First-principles data

At the DFT (PBEsol) level, CuFr2Cl5 (space group P4/mmm, tetragonal) shows an atomic volume of 32.7 A^3/atom.
According to DFT (r2SCAN), Sn2Zn2Cu4Se7S (space group P1, triclinic) has an atomic volume of 22.7 A^3/atom.
According to PET-OMat-S (machine-learned potential), tetragonal GaAgS2 (+1.5% biaxial strain in the (110) plane) has an atomic volume of 22.5 A^3/atom. When unstrained GaAgS2 (I-42d) is measured, the volume is 21.30 Å³/atom (diffraction).
According to r2SCAN+D3(BJ)-ATM, Ga2SbAs (space group Cm, monoclinic) has an atomic volume of 25.4 A^3/atom.